| compound | space group | system | method | electron affinity χ [eV] | experiment |
|---|---|---|---|---|---|
| Ga2AsSb | P3m1 | (11-20) surface, 6.2 Å film | r²SCAN | 4.54 | - |
| Hg2PBr | R3m | (11-20) surface, t_film = 6.4 Å | PBEsol | 3.99 | - |
| YNbO4 | P2/c | (001) surface, t_film = 13.1 Å | PBEsol | 3.87 | - |
| NaI | Fm-3m | (110) surface, t_film = 11.3 Å | PBE | 2.50 | NaI (Fm-3m): electron affinity 1.5 eV |
| K2Pb2PSb | P3m1 | (11-20) surface, t_film = 6.7 Å | HSE06@PBE | 2.92 | - |
| GeO2 | - | slab cut parallel to the (0001) plane, around 10 Å in thickness | HSE06 | 4.48 | - |
| ordered GeS0.5Se0.5 | P21/m | two-dimensional (2D) nanosheet, 4 monolayers | LDA | 3.82 | - |
| HfSSe | P3m1 | two-dimensional (2D) nanosheet, 2 monolayers | PBE+D3(BJ) | 5.05 | - |
| B4 ZnO | - | (10-10) surface, t_film = 11.2 Å | PBE+rVV10L | 4.93 | electron affinity 4.6 eV ((10-10) face) |
| wolframite-type InNbO4 | - | (001) surface, t_film = 5.2 Å | HSE06@PBE | 3.80 | - |
| LiOH | - | V(Li) (q = 0) in a sheet, cell size N_atoms = 24 | PBE | 4.88 | - |
| ordered Ga0.4Al0.6As | Cm | (11-20) surface, t_film = 4.0 Å | HSE06 | 3.43 | - |